When a neutral O interstitial in NaZnAs (P4/nmm) (24-atom cell) is calculated with rSCAN, the theoretical largest energy gap near the Fermi level is 0.814 eV and the theoretical energy of the lowest unoccupied state relative to the highest occupied state is 0.814 eV.
When a neutral H interstitial in B2PAs (P-4m2) (32-atom cell) is calculated with HSEsol (remark: doubtful: the moment doesn't fit the electron count, so bands are partly filled on this k-mesh), the theoretical largest energy gap near the Fermi level is 0.482 eV, the theoretical energy of the lowest unoccupied state relative to the highest occupied state is 0.000 eV, the total magnetic moment per cell is 0.500 μ_B and the highest spin moment of any atom is 0.141 μ_B.
We ran PBE+D3(BJ) on Ta replacing W (site 4 of 4) in ordered WS0.75Se1.25 (P3m1, No. 156) (1 in every 12 substituted) and found that its theoretical largest energy gap near the Fermi level is 0.620 eV and its theoretical energy of the lowest unoccupied state relative to the highest occupied state is 0.000 eV.
We ran PBEsol on a neutral vacant Hf site (site 2 of 2) in ordered Sn0.5Si0.5HfO4 (Imm2, No. 44) (calculated in a cell of 24 atoms) and found that its theoretical largest energy gap near the Fermi level is 2.109 eV and its theoretical energy of the lowest unoccupied state relative to the highest occupied state is 0.000 eV.
When defect chalcopyrite In2HgTe4 (I-4, No. 82) is calculated with r2SCAN, the theoretical largest energy gap near the Fermi level is 0.971 eV and the theoretical energy of the lowest unoccupied state relative to the highest occupied state is 0.971 eV. Measurements on it find a band gap of 0.86 eV.
When a neutral vacant Sn site (site 2 of 2) in tin monocarbide (SnC) (P6_3mc, No. 186) ((0001)-oriented, in-plane biaxial strain of +0.8%, supercell size 32 atoms) is calculated with PBEsol (remark: doubtful: the run may have ended in a false, metastable or unconverged electronic or spin state), the theoretical largest energy gap near the Fermi level is 0.321 eV.
We ran r2SCAN on a neutral vacant Sr site in SrSiN2 (P2_1/c, No. 14) (calculated in a cell of 32 atoms) and found that its theoretical largest energy gap near the Fermi level is 3.564 eV and its theoretical energy of the lowest unoccupied state relative to the highest occupied state is 0.000 eV. Experimentally, undoped SrSiN2 (P21/c) has a band gap of 4.2 eV (powder, diffuse reflectance).
When a neutral vacant Te site (site 9 of 9) in BiSbTe3 (P1, No. 1) (calculated in a cell of 30 atoms) is calculated with HSE06@PBE, the theoretical largest energy gap near the Fermi level is 0.561 eV and the theoretical energy of the lowest unoccupied state relative to the highest occupied state is 0.561 eV.